O6Pt2V (C2/m, #12) / r²SCAN+U / volume: 11.0 Å³/atom
TlCuHfS3 (Cmcm) / r2SCAN / volume: 21.4 Å³/atom
KRuTa2Te3 (P2_1/m, #11) / vdW-DF3-opt2 / volume: 26.4 Å³/atom
LiGaGe6 (P61) / r²SCAN+rVV10 / volume: 21.9 Å³/atom
Te5W (Cmcm, #63) / vdW-DF-cx / volume: 29.7 Å³/atom
HgS2W (P-6m2, #187) / r²SCAN+rVV10 / volume: 20.0 Å³/atom
C15 Cr2Ta / r²SCAN+rVV10 / volume: 13.6 Å³/atom; vs observed: Cr2Ta (P63/mmc): volume = 14.11 Å³/atom (diffraction)
Hg2P4SiSn (I-4, #82) / r2SCAN / volume: 23.2 Å³/atom